1. PbGeSSe (R3m): PET-OMAD-S (machine-learned potential) lowest zone-center optical phonon frequency (negative if imaginary) 26.71 cm⁻¹
2. Ta2NbP3 (P-6): PET-OMat-S (machine-learned potential) lowest zone-center optical phonon frequency (negative if imaginary) 17.09 cm⁻¹
3. TiWN (P3m1): DFT (PBEsol) lowest zone-center optical phonon frequency (negative if imaginary) 174.5 cm⁻¹
4. R8 Si (R-3), +1% uniaxial strain along [0001], other dimensions held: DFT (PBE) lowest zone-center optical phonon frequency (negative if imaginary) 131.0 cm⁻¹
5. Mo2WN3 (P6_3/mmc): SevenNet-0 (machine-learned potential) lowest zone-center optical phonon frequency (negative if imaginary) 52.96 cm⁻¹
6. MoWS2Se2 (P-6m2), -0.5% (0001) biaxial strain: GFN1-xTB (tight binding) (remark: doubtful: it relaxed to a cell whose proportions differ from the given one's by over 8%) lowest zone-center optical phonon frequency (negative if imaginary) 24.50 cm⁻¹
7. AlInGa4As6 (Cm), +1.2% biaxial strain in the (001) plane: DFT (PBEsol) lowest zone-center optical phonon frequency (negative if imaginary) 54.67 cm⁻¹
8. c-BN, -1.6% (001) biaxial strain: DFT (PBE) lowest zone-center optical phonon frequency (negative if imaginary) 1050 cm⁻¹, average electronic part of the relative permittivity 4.584; vs observed: unstrained BN (F-43m): electronic permittivity = 4.5